DFT results

Calculations on tetragonal CuAuGa₂Te₄ (space group I4̄) with r²SCAN yield a ΔHf of -0.31 eV per atom.

Calculations on monoclinic HgTi₃O₇ (space group Cc) with HSE06 yield a ΔHf of -2.58 eV per atom.

With r²SCAN, we obtain for monoclinic Cs₄ZnGa₂SnTe₈ (space group Cc) a ΔHf of -0.86 eV per atom.

With HSE06, we obtain for chalcopyrite BeSnAs₂ (space group I4̄2d) a ΔHf of -0.25 eV per atom.

Calculations on GaN (space group P3m1) with HSE06 yield a ΔHf of -0.23 eV per atom. Measurements on GaN (P63mc) find a formation enthalpy of -0.81 eV/atom (298 K, thermochemical tables).

With r²SCAN, we obtain for cubic V₁₃O₁₆ (space group I4̄3m) a ΔHf of -2.48 eV per atom.

Calculations on tetragonal NdZn₂Al₂ (space group I4/mmm) with r²SCAN yield a ΔHf of -0.50 eV per atom.

With PBEsol, we obtain for tetragonal BeGa₂O₄ (space group I4̄2d) a ΔHf of -2.14 eV per atom.